DFT results

According to r2SCAN, Al2GaCo in Cmcm has a Debye temperature from elastic constants of 461.8 K. According to r2SCAN+D3(BJ), Sn2AuSb3 in Cc has a density of states within about 0.4 eV of the Fermi energy of 0.160 states/eV per atom. According to vdW-DF-cx, Ti3S5Te in P31m has a density of states within about 0.2 eV of the Fermi energy of 0.270 states/eV per atom. According to r2SCAN, MnGaAl2 in I4/mmm (remark: doubtful: it includes the strain energy of another functional's geometry) has an E_form of -0.16 eV atom⁻¹. According to DSH, LuKO2 in P63/mmc (at 10 GPa) has a calculated Eg (direct) of 7.618 eV. According to PBEsol+D3(BJ), CdBi2S4 in R-3m has a hole eff. mass (directional harmonic avg.) of 0.346 m0. At the rVV10 level, C2H6Cd in P21/c (at 6 GPa) (remark: without LO-TO splitting) shows a maximum zone-center phonon frequency (no LO-TO splitting) of 3135 cm-1. According to optB88-vdW, C2HI5 in Pnma (at 1.5 GPa) has a volume per atom of 29.2 A^3/atom. At the PBEsol level, Sb2S2Se in Pnnm shows a maximum zone-centre vibrational frequency of the computational cell of 241.4 cm-1. At the r2SCAN+rVV10 level, Cu4Co3IrTe8 in R-3m shows a volume per atom of 24.0 A^3/atom. At the MS-B86bl level, ordered AuNbSe0.5S2.5 in Cm shows a density of states within about 0.2 eV of the Fermi energy of 0.045 states/eV per atom. At the HSEsol level, HfNi2Ru4Zn in Amm2 (-2.25% biaxial strain in the (001) plane) shows a density of states within about 0.2 eV of the Fermi energy of 0.619 states/eV per atom, an E_strain of 14.60 meV atom⁻¹ and an average in-plane stress (σxx + σyy)/2 (tensile > 0) of -8.253 GPa. According to HSE06, Co3MoSi5 in P3m1 has a density of states within about 0.2 eV of the Fermi energy of 0.140 states/eV per atom. According to BEEF-vdW, Ca3PBrCl2 in P4/mmm has a calculated band gap Eg of 1.89 eV. At the r2SCAN level, Sc8Ru6CoRh in Cmmm (+4.5% uniaxial strain along [010]) shows a density of states within about 0.4 eV of the Fermi energy of 0.707 states/eV per atom, an E_strain of 19.95 meV atom⁻¹ and a uniaxial stress σ (positive in tension) of 8.500 GPa. According to r2SCAN, NiGe4 in P3121 (+2% biaxial strain in the (0001) plane) has a volume per atom of 17.1 A^3/atom. At the PBEsol level, RuFeCa3Se8 in R3m shows an E_form of -0.68 eV atom⁻¹. According to r2SCAN, NiCaO3 in Pm-3m has a crystallographic density Dx of 4.755 g/cc, a mean NN distance of 2.011 Å, a lattice parameter a of 3.715 Å and an average distance from the Ca site to its 12 nearest neighbors of 2.627 Å. According to PBEsol, Zr2Mn6B in Fm-3m (spins up-up-down) has a lattice parameter a of 7.680 Å, a crystallographic density Dx of 7.668 g/cc and a mean NN distance of 2.190 Å. According to LDA, Y6Al2CN in P4/mmm has a volume per atom of 21.4 A^3/atom. At the RS-DDH level, Cd2Ba7Li2P12O40 in P-1 shows a calculated Eg (direct) of 7.524 eV. At the r2SCAN level, TiAg2Al in P4/mmm shows a calculated band gap Eg of 0.00 eV. According to WC, lead(II) telluride in P63/mmc (uniaxial strain ∥ [0001]: -2%) has a reflectivity at 589 nm of 62.77 %, a 589 nm refractive index of 4.655, an optical extinction coefficient at a wavelength of 589 nm of 4.246, a 193 nm refractive index of 0.523 and an optical extinction coefficient at a wavelength of 193 nm of 1.782. When unstrained PbTe (Fm-3m) is measured, the refractive index is 5.76 (at 8266 nm). At the PET-MAD-S 1.6 (machine-learned potential) level, Al2Na2As3 in P21/c (+1.2% biaxial strain parallel to (010)) shows a volume per atom of 23.2 A^3/atom. In experiments on unstrained Al2Na2As3 (P21/c), the volume is 22.70 Å³/atom (diffraction). At the DD-r2SCANH level, NaGeBiTe3 in P3m1 (uniaxial strain ∥ [0001]: +1%) shows a calculated band gap Eg of 1.38 eV. According to HSE06+D3, C16H16N2S4 in P-1 (at 2 GPa) has an electron effective mass of 2.08 m0. According to HSE12, Sn4InNi2Au in P-3m1 (-1% biaxial strain parallel to (11-20)) has a calculated band gap Eg of 0.00 eV. At the GFN1-xTB (tight binding) level, PtCuNb16 in Cmmm shows a volume per atom of 18.4 A^3/atom. At the optPBE-vdW level, magnesium iron hexahydride in Fm-3m (remark: doubtful: it includes the strain energy of another functional's geometry) shows an E_form of -0.30 eV atom⁻¹. Measurements on Mg2FeH6 (Fm-3m) find a formation enthalpy of -232 kJ/mol (from the van 't Hoff equation). At the PBEsol level, CdHg4Se3Te2 in Cm shows a calculated band gap Eg of 0.00 eV. At the PBEsol level, TaNbGe in I4/mmm shows an E_form of -0.36 eV atom⁻¹. At the mTASK level, Pd3Te8 in R-3 (uniaxial strain ∥ [0001]: +1.6%) shows a density of states within about 0.4 eV of the Fermi energy of 0.468 states/eV per atom.